When the Ga2Ni4Ti3 (11-20) surface (space group P-3m1, no. 164) is calculated with the study of adsorption in HSE06+D4 (starting from r2SCAN's structures), the O* adsorption energy ΔE_ads (hybrid DFT, HSE06+D4) is -2.94 eV, the N* adsorption energy ΔE_ads (hybrid DFT, HSE06+D4) is -2.51 eV and the HSE06-D4 adsorption energy of N relative to that of O is 0.43 eV.

When CaHg2Se2S (space group Cmc21) is calculated with HSE06, the calculated Eg is 1.57 eV.

When CaRbSb (space group P4/nmm, no. 129) is calculated with r2SCAN, the bulk modulus is 19 GPa.

We ran harmonic phonons (r2SCAN+U, with PBEsol+U's Born charges) on rhombohedral CuLaO3 and found that its lowest optical phonon frequency at Γ from r2SCAN+U (negative if imaginary) is 61 cm^-1, its highest Γ-point phonon frequency without LO-TO splitting (r2SCAN+U) is 604 cm^-1, its lowest phonon frequency at cell-doubling wave vectors (r2SCAN+U, negative if imaginary) is 67 cm^-1, its r2SCAN+U most negative phonon frequency (0 if no imaginary modes) is 0 cm^-1, its maximum phonon frequency (r2SCAN+U) is 613 cm^-1 and its r²SCAN+U mean phonon frequency ⟨ω⟩ is 302 cm^-1.

We ran r2SCAN on HgAu4Pd7 (space group P-1, no. 2) and found that its mean atomic volume is 16.2 Å3/atom.

We ran the study of a defect (r2SCAN+rVV10, against HSE06's band edges) on interstitial Pd in Bi2OS2 (space group P4/nmm) and found that its ΔHf of the defect at EF = E_VBM + Eg/2 in its most favorable growth limit is 0.98 eV and its midgap interstitial formation energy E_form relative to the elemental phase is 0.61 eV.

We ran r2SCAN on Cd2P2O7 (space group C2/m, no. 12) and found that its bulk modulus is 121 GPa.

When Pt2PdMg8 (space group Immm, no. 71) is calculated with r2SCAN, the mean atomic volume is 18.1 Å3/atom.

We ran HSE06 on Ti2CrO5 (space group C2/c, no. 15) and found that its ΔHf is -2.91 eV atom⁻¹.

When Ni5Co24 (space group I-43m, no. 217) is calculated with r2SCAN, the maximum on-site magnetic moment is 1.97 μB, the volume magnetization μ0M is 1.74 T, the modulus of the electron spin polarization P(EF) is 76 % and the ferromagnetic stabilization energy relative to the lowest competing magnetic order is 182 meV per magnetic atom.

When HgMg2Te3 (space group Cc, no. 9) is calculated with the study of doping limits (r2SCAN+rVV10, against HSE06's band edges), the upper limit of the Fermi level under n-type doping, measured down from the CBM is 0.30 eV and the VBM-referenced Fermi energy at the hole-doping limit is 0.24 eV.

When AgHg2InS4 (space group Cm) is calculated with PBEsol with ACBN0's U's, the average p-shell U value of the most electronegative anion from the ACBN0 functional is 2.4 eV.

We ran the study of doping limits (r2SCAN+rVV10, against HSE06's band edges) on defect chalcopyrite Al2CdTe4 and found that its upper limit of the Fermi level under n-type doping, measured down from the CBM is 0.55 eV, its VBM-referenced Fermi energy at the hole-doping limit is 0.45 eV and its lower of the n-type and p-type doping limits is 0.45 eV.

We ran r2SCAN on VNb24La7O72 (space group P1, no. 1) and found that its mean atomic volume is 14.0 Å3/atom.

When Ti5La4Si4O22 (space group C2/m, no. 12) is calculated with r2SCANh, the calculated Eg is 0.64 eV.

We ran HSE06 on B3 CaO and found that its calculated smallest direct band-gap energy Eg,dir is 5.35 eV, its mass per unit volume is 2.63 g cm⁻³ and its ΔE vs. competing phases is 213 meV per atom. In the lab, CaO (halite, Fm-3m) shows a density of 3.35 g/cm³ (calculated from molar volume). In the lab, CaO (phase not stated) shows a smallest direct gap of 6.93 eV (85 K, from exciton states).

When Fe16Hf6Si7 (space group Fm-3m, no. 225) is calculated with r2SCAN, the mean atomic volume is 13.3 Å3/atom.

When Ti7ThO16 (space group P1, no. 1) is calculated with r2SCANh, the mean atomic volume is 11.5 Å3/atom.

When the In2AgAsTe2 (001) surface (space group I-4m2, no. 119) is calculated with r2SCAN, the VBM depth below vacuum is 5.00 eV.

When Pb4GeTeS4 (space group R3m) is calculated with HSE06, the calculated Eg is 0.88 eV.

We ran r2SCAN on spinel Co2CuSe4 and found that its mean atomic volume is 17.6 Å3/atom.

We ran r2SCAN on Al5Sb3Te3 (space group Pmm2, no. 25) and found that its mass per unit volume is 4.29 g cm⁻³, its ΔE vs. competing phases is 11 meV per atom and its atomization energy per atom is 3.34 eV atom⁻¹.

When Ca2SbH (space group P4/nmm, no. 129) is calculated with r2SCAN, the modulus of rigidity (G) is 34 GPa and the Young modulus is 81 GPa.

We ran r2SCAN on Pd3Gd (space group Pm-3m, no. 221) and found that its ΔHf is -0.85 eV atom⁻¹. Experiment gives Pd3Gd (Pm-3m) a formation enthalpy of -319 kJ/mol, or -0.826 eV/atom (powder, direct synthesis calorimetry).

We ran r2SCAN+rVV10 on Cs2Se3 (space group Cmc2_1, no. 36) and found that its mean atomic volume is 37.1 Å3/atom. In the lab, Cs2Se3 (Cmc21) shows a volume of 37.86 Å³/atom (diffraction).

We ran r2SCAN on Fe31Ba (space group Fm-3m, no. 225) and found that its mass per unit volume is 7.92 g cm⁻³, its ΔE vs. competing phases is 157 meV per atom, its atomization energy per atom is 4.43 eV atom⁻¹ and its total DOS at the Fermi energy is 0.65 per eV per atom.

When AlZn2Hf (space group P4/mmm, no. 123) is calculated with r2SCAN, the average energy of a set of vacancies is 2.05 eV.

When TiBa4N4 (space group P-1, no. 2) is calculated with r2SCAN, the mass per unit volume is 5.68 g cm⁻³, the ΔE vs. competing phases is 44 meV per atom and the atomization energy per atom is 4.57 eV atom⁻¹.

When La3N2 (space group P-3m1, no. 164) is calculated with r2SCAN+D4, the mass per unit volume is 6.40 g cm⁻³, the ΔE vs. competing phases is 7 meV per atom and the total DOS at the Fermi energy is 0.47 per eV per atom.

When CdMgSi2P4 (space group I-4, no. 82) is calculated with HSE06, the calculated smallest direct band-gap energy Eg,dir is 2.12 eV.

When Li2Te2O5 (space group P21/c) is calculated with r2SCAN+D4, the bulk modulus is 31 GPa.

We ran r2SCAN on Cu15Ni (space group P-6m2, no. 187) and found that its bulk modulus is 166 GPa.